Simulation summary

| compound | space group | method | formation energy [eV per atom] | measured |
|---|---|---|---|---|
| ScFe6Sn4Ge2 | P6/mmm, hexagonal | r²SCAN | -0.13 | - |
| Lu2ZrO5 | Cmcm, orthorhombic | r²SCAN | -3.79 | - |
| Rb2AgVS4 | Fddd, orthorhombic | r2SCAN+rVV10 | -1.12 | - |
| ordered Mg0.5Zn0.5Se | Pmc2_1, orthorhombic | r2SCAN+rVV10 | -1.12 | - |
| Bi2Fe2O7 | Fd-3m | r2SCAN+U | -1.29 | - |
| CePd2As2 | I4/mmm, tetragonal | r²SCAN | -0.93 | - |
| Li2PdP2O7 | Imma, orthorhombic | r²SCAN | -2.15 | - |
| poitevinite (CuSO4·H2O) | - | r²SCAN | -1.19 | formation enthalpy = -1085.8 kJ/mol for CuSO4(H2O), or -1.2504 eV/atom |
| VO2 | C2/c, monoclinic | r2SCAN+U | -2.44 | V2O4 (P21/c): formation enthalpy = -344 kcal/mol, or -2.49 eV/atom (298 K) |
| W3Se2S4 | P3m1, trigonal | r2SCAN+rVV10 | -0.80 | - |
| MgS2 | Pa-3, cubic | r²SCAN | -1.11 | - |
| UN | R-3m | r²SCAN | -1.52 | UN (Fm-3m): formation enthalpy = -290.8 kJ/mol (298.15 K, National Bureau of Standards selected thermochemical value) |